Calculated properties

* In$_6$ScCa [P4/mmm, #123]: GGA-PBEsol mean density of states in a window of roughly ±0.2 eV centred on E$_F$ 0.533 states/eV per atom
* MnTe [F$\bar{4}$3m, #216], +0.75% biaxial strain in the (111) plane: LDA mean density of states in a window of roughly ±0.2 eV centred on E$_F$ 0.857 states/eV per atom, ⟨v$_F$⟩ 2.812 10⁵ m/s, near-E$_F$ spin polarization -42.54 %, max. atomic spin moment m$_s$ 3.961 Bohr magnetons, magnetocrystalline anisotropy energy (MAE, easy axis positive) -0.037 meV atom⁻¹, uniaxial magnetocrystalline anisotropy constant K$_u$ (positive for easy axis) -0.213 MJ/m³; vs measured: unstrained MnTe (hexagonal NiAs type, P63/mmc): ordered moment = 4.8 μB (for Mn, neutron diffraction)
* USb$_2$ [P4/nmm, #129]: LDA volume per atom 25.1 Å³/atom; vs measured: volume = 26.59 Å³/atom (diffraction)
* Ni$_2$Co$_9$Fe [P3m1, #156]: EAM (force field) stiffness matrix element C44 58.46 GPa, Voigt-Reuss-Hill Poisson ratio ν$_{VRH}$ 0.339, speed of sound (longitudinal, polycrystalline) 5.469 km/s, transverse sound velocity v$_t$ of the polycrystalline aggregate 2.699 km/s, Debye temperature Θ$_D$ from the average sound velocity 404.1 K
* PbCuHf [Pnma, #62], -2% biaxial strain in the (100) plane: GGA-PBEsol mean density of states in a window of roughly ±0.4 eV centred on E$_F$ 0.539 states/eV per atom, strain-induced change in total energy 7.756 meV atom⁻¹, direction-averaged in-plane stress σ$_{ip}$ (positive for tension) -3.386 GPa
* C$_{14}$H$_{16}$N$_2$O$_6$ [P$\bar{1}$, #2], at 4 GPa: r2SCAN+D3(BJ) a-axis lattice constant 3.795 Å, b 8.330 Å, unit cell dimension c 8.923 Å, D$_{calc}$ 1.851 g/cm^3, average nearest-neighbour interatomic distance 1.170 Å
* TiSHCl [R3m, #160], +1.6% biaxial strain in the (0001) plane: rVV10 directionally averaged hole effective mass (harmonic mean) 1.369 m_e, strain-induced change in total energy 5.103 meV atom⁻¹, direction-averaged in-plane stress σ$_{ip}$ (positive for tension) 3.302 GPa
* BiTeF [P3m1, #156]: PBEsol+D3(BJ) (remark: doubtful: it relaxed to a cell whose proportions differ from the given one's by over 8%) enthalpy of formation -1.14 eV per atom
* Cu$_4$N [Pm$\bar{3}$m, #221], on the lattice of Co4N: r²SCAN mean density of states in a window of roughly ±0.2 eV centred on E$_F$ 0.294 states/eV per atom, isotropic shear modulus μ (Hill approximation) 79.98 GPa, polycrystalline Young's modulus (Hill) 216.5 GPa, stiffness matrix element C12 153.2 GPa, stiffness matrix element C44 53.94 GPa, Voigt-Reuss-Hill Poisson ratio ν$_{VRH}$ 0.354
* Fe3Ni5 [R-3m], at 7.5 GPa: GGA-PBEsol mean density of states in a window of roughly ±0.2 eV centred on E$_F$ 0.908 states/eV per atom, near-E$_F$ spin polarization -39.13 %, max. atomic spin moment m$_s$ 2.369 Bohr magnetons
* Ga$_4$CuIrBa$_2$ [Amm2, #38]: r²SCAN mean density of states in a window of roughly ±0.2 eV centred on E$_F$ 0.503 states/eV per atom
* HfSrBaS$_4$ [Cmcm, #63]: rev-vdW-DF2 (remark: doubtful) conduction-band effective mass 0.25 m_e
* CuAlS2 [Cm]: GGA-PBEsol R(589 nm) 28.11 %, index of refraction at 589 nm 3.213, extinction coefficient k at 589 nm 0.358, index of refraction at 193 nm 2.227, extinction coefficient k at 193 nm 2.224; vs measured: CuAlS2 (chalcopyrite, I-42d): refractive index = 2.4
* Ag2B2SSe3 [P1], P1 order with 50% unlike pairs: r²SCAN enthalpy of formation -0.18 eV per atom
* NaO$_2$I [C2/c, #15]: GGA-PBEsol minimum optical phonon frequency ω$_{min}$ at the Γ point (imaginary modes negative) 54.21 cm⁻¹
* AuSbSe [C2/m, #12], at 2 GPa: HSE06 calculated electronic band gap 0.00 eV
* CrCuRb$_2$I$_6$ [P$\bar{3}$m1, #164]: r2SCAN0 net magnetization 0.30 μB/atom
* W$_4$Ti [Fmmm, #69]: MACE-MPA-0 (machine-learned potential) volume per atom 16.1 Å³/atom
* ordered In$_{0.8}$Ga$_{0.2}$As [I$\bar{4}$, #82]: r²SCAN isotropic shear modulus μ (Hill approximation) 31.79 GPa, polycrystalline Young's modulus (Hill) 81.09 GPa, stiffness matrix element C11 95.70 GPa, stiffness matrix element C12 38.59 GPa, stiffness matrix element C13 46.13 GPa
* Cu$_2$MgSiSSe$_3$ [Cm, #8], Cm order with 50% unlike pairs: HSE06 volume per atom 21.5 Å³/atom
* Cu$_7$W$_6$ [R$\bar{3}$m, #166], +3% uniaxial strain along [1-100], other dimensions held: HSE06 calculated electronic band gap 0.00 eV
* OsCrKO$_6$ [P312, #149]: LDA net magnetization 0.25 μB/atom
* Mn4PAs3 [Pm]: MACE-MPA-0 (machine-learned potential) isotropic shear modulus μ (Hill approximation) 86.63 GPa, polycrystalline Young's modulus (Hill) 199.6 GPa, Voigt-Reuss-Hill Poisson ratio ν$_{VRH}$ 0.152, speed of sound (longitudinal, polycrystalline) 5.412 km/s, transverse sound velocity v$_t$ of the polycrystalline aggregate 3.466 km/s, Debye temperature Θ$_D$ from the average sound velocity 473.9 K
* AgZn2GaO4 [C2]: r²SCAN calculated electronic band gap 0.47 eV
* CaLiAs [P-6m2]: PET-OMAD-S (machine-learned potential) minimum optical phonon frequency ω$_{min}$ at the Γ point (imaginary modes negative) 104.9 cm⁻¹
* Hg3AsI3 [Pm]: PET-OMAD-S (machine-learned potential) volume per atom 37.0 Å³/atom
* Pt$_4$SrO$_8$ [R$\bar{3}$m, #166]: SCAN+rVV10 (remark: doubtful: the cells may be in different spin or electronic states, so their differences needn't come from the stated change) mean density of states in a window of roughly ±0.4 eV centred on E$_F$ 0.683 states/eV per atom
* SnZnCu$_2$S$_4$ [I$\bar{4}$, #82], +0.8% biaxial strain in the (110) plane: r²SCAN calculated electronic band gap 0.48 eV
* Cu$_3$Ge [I4/mmm, #139]: GGA-PBEsol D$_{calc}$ 8.944 g/cm^3, average nearest-neighbour interatomic distance 2.583 Å, a-axis lattice constant 3.662 Å, unit cell dimension c 7.290 Å, average nearest-neighbor distance at the 12-coordinate Cu site 2.585 Å
* TlLiO [Pmmn, #59]: AM05 calculated electronic band gap 0.66 eV
* ordered Hf$_{0.5}$Ti$_{0.5}$Au [C2/m, #12]: HISS net magnetization 0.41 μB/atom
* TiZr$_3$S$_2$Se$_6$ [C2/m, #12]: HSE06+D3(BJ) (remark: doubtful: it includes the strain energy of another functional's geometry) enthalpy of formation -1.53 eV per atom